First-principles data

| crystal | space group | case | experimental value | theory | remark | electron band mass [m_e] |
|---|---|---|---|---|---|---|
| YTaO₄ | Pmn2₁ | - | - | DFT-PBE | - | 0.98 |
| Li8HfO6 | R-3 | - | - | GLLB-SC | - | 0.67 |
| CuI | P3m1 | +2% biaxial strain in the (0001) plane, other dimensions held | unstrained CuI (F-43m): electron mass 0.3 m_e (quoted handbook value) | r2SCAN+D3(BJ) | - | 0.24 |
| MgCdZn6O8 | Cm | +1% biaxial strain in the (001) plane, other dimensions held | - | DFT-PBEsol | - | 0.14 |
| GeMgO₂ | P2₁/m | on the lattice of SnMgO2 | - | DFT-PBEsol | - | 0.51 |
| YF₃ | Pm-3m | - | - | BLYP | - | 0.56 |
| ordered Mg₀.₅Zn₀.₅O | P4/mmm | +2% uniaxial strain along [100] | - | LDA (VWN) | - | 0.25 |
| MgZn₅O₆ | Cm | +0.8% biaxial strain in the (001) plane | - | DFT-PBE | - | 0.18 |
| PbSiC₂ | P3m1 | - | - | DFT-PBE | doubtful: the gap is so narrow that the bands may be inverted | 0.08 |
| Pb₃HfZr₂O₉ | P3m1 | -1.5% biaxial strain in the (0001) plane | - | LAK | - | 0.37 |
| K₂MnS₂ | Ibam | - | - | DFT (LDA) | - | 3.75 |
| ordered W₀.₅Mo₀.₅S₁.₅Se₀.₅ | - | ultrathin sheet, -1.6% uniaxial strain in its plane, at right angles to a shortest lattice vector | - | GFN1-xTB (tight binding) | - | 0.57 |
| GeSi3O8 | Cmmm | - | - | r2SCAN+rVV10 | - | 0.45 |
| CdSn₂O₃ | C2/m | +1.2% uniaxial strain along [010] | - | r2SCAN+D3(BJ)-ATM | - | 0.48 |
| cubic CsPbBr3 | Pm-3m | +4.5% shear strain between [110] and [001] | - | GLLB-SC | doubtful: the result may have an error that comes from the set-up or the analysis | 0.26 |
| SiGeP₂O | P2₁ | - | - | DFT-PBEsol | - | 0.36 |
| ordered Sn₀.₅Ge₀.₅Se | - | ultrathin sheet, +2% biaxial strain in its plane | - | DFT-PBE | doubtful | 0.19 |
| ordered W₀.₅Mo₀.₅Te₂ | P-6m2 | -2.25% biaxial strain in the (0001) plane | - | GLLB-SC | - | 0.41 |
| Ba₂LiScO₄ | P4/mmm | +1% biaxial strain in the (001) plane, other dimensions held | - | DFT-PBEsol | - | 0.50 |
| Mg₃Hf₂O₇ | Cmc2₁ | - | - | DFT-r2SCAN | - | 0.46 |
| S | P3₂21 | - | - | r2SCAN+D3(BJ) | - | 0.64 |
| Li₂SnMoO₆ | R3 | - | - | SCAN | - | 0.90 |
| K₂Zn₃P₂Br₂ | Ima2 | +4.5% shear strain between [001] and [100] | - | RPBE | - | 0.29 |
| Ga₃PAs₂ | Cm | -2.4% uniaxial strain along [001] | - | PBE+D3(BJ) | - | 0.13 |